According to DFT (PBEsol), monoclinic ZrHf₂O (space group Cc) (+0.5% biaxial strain in the (001) plane) has a volume per atom of 17.1 Å^3/atom.
At the EAM (force field) level, α-Al shows a volume per atom of 16.6 Å^3/atom. Experiment gives it a volume of 16.41 Å³/atom (diffraction).